[r2SCAN+D3(BJ)] rhombohedral indium(II) telluride (InTe) in R3m: V/N = 36.0 Å3/atom; vs experiment: InTe (Fm-3m): volume = 29.22 Å³/atom (diffraction)
[LDA] orthorhombic divanadium pentoxide (V2O5) in Pmmn: calculated minimum vertical band gap = 1.837 eV; vs experiment: smallest direct gap = 2.3 eV (powder, diffuse reflectance)
[r²SCAN] cubic lead(II) titanate, at p = 12 GPa: V/N = 11.6 Å3/atom; vs experiment: PbTiO3 (P4mm) at ambient pressure: volume = 12.66 Å³/atom (90 K, diffraction)
[PBEsol] Pt3NiGeSi3 in Pm, -1% uniaxial strain along [100]: V/N = 14.4 Å3/atom